Computed values

SrZnSnSe4 in Ama2 was studied in r2SCAN+rVV10, where its mean atomic volume equals 28.0 Å3/atom.
Within r²SCAN, Ni21B6Sb2 in Fm-3m is found to have a mean atomic volume of 10.0 Å3/atom. Measurements on Ni21B6Sb2 (Fm-3m) find a volume of 10.22 Å³/atom (diffraction).
Within r2SCAN+rVV10, TlGe₃SbTe₅ in R3m, No. 160 is found to have a mean atomic volume of 29.3 Å3/atom.
Nb₂VSnH in Ama2, No. 40 was studied in r²SCAN, where its mean atomic volume equals 14.6 Å3/atom.
Within r²SCAN, scheelite hafnium germanate is found to have a mean atomic volume of 10.3 Å3/atom. Measurements on it find a volume of 10.34 Å³/atom (diffraction).
Within r2SCAN+rVV10, Na₂MgH₄ in I4/mmm, No. 139 is found to have a mean atomic volume of 12.0 Å3/atom.
Within r²SCAN, fluorite-type platinum dialuminide in Fm-3m, No. 225 is found to have a mean atomic volume of 17.1 Å3/atom. When PtAl2 (Fm-3m) is measured, the volume is 17.20 Å³/atom (diffraction).
Within r²SCAN, Ba₄Mg(CN₂)₄F₂ in P2₁/c, No. 14 is found to have a mean atomic volume of 15.1 Å3/atom.
Within HSE06, colquiriite-type LiCaFeF₆ is found to have a mean atomic volume of 12.5 Å3/atom.
Ba2CaI6 in P21/c was studied in r²SCAN, where its mean atomic volume equals 43.7 Å3/atom.
GaV₃O₉ in C2/c, No. 15 was studied in r²SCAN, where its mean atomic volume equals 15.0 Å3/atom.
Within r2SCAN+U, NaCa₃Fe₃AlSi₈O₂₄ in P1, No. 1 is found to have a mean atomic volume of 11.0 Å3/atom.